First-principles data

We ran r2SCAN on SnPd4Sb [#99] (lattice fixed to that of Ag4SnSb) and found that its density of states within about 0.2 eV of the Fermi level is 0.490 states/eV per atom.

When Ti6C [P-31m] is calculated with r2SCAN, the formation energy is -0.28 eV/atom.

We ran PBEsol+DMFT on SnIn2Ni4Sb [#6] (lattice fixed to that of Cu4In2SnSb) and found that its largest lasting moment of a d shell in the paramagnet is 0.082 μB, its largest instantaneous moment of a d shell is 0.988 μB and its mass enhancement of the quasiparticles is 1.364.

When WS2 (P63/mmc) is measured, the volume is 17.68 Å³/atom (diffraction). We ran PET-OMat-S+D3(BJ) (machine-learned potential) on 2H-WS2 [#194] and found that its volume is 17.6 Å³/atom.